First-principles data

| Formula | Space group | System | Method | Static k value | observed |
|---|---|---|---|---|---|
| cubic perovskite CsMgCl3 | Pm-3m | - | BLYP | 15 | - |
| ZnBe2Se3 | Cc | +3.6% biaxial strain in the (001) plane | PBEsol | 9 | - |
| fergusonite TaLuO4 | C2/c | -1.5% uniaxial strain along [001] | r²SCAN | 19 | unstrained TaLuO4 (M'-type fergusonite, P2/a, P2/c): static permittivity 16.2 (ceramic, 300 K, infrared reflectivity fit) |
| ordered Ga0.5Al0.5N | R3m | +1% biaxial strain in the (10-10) plane | PBEsol | 10 | - |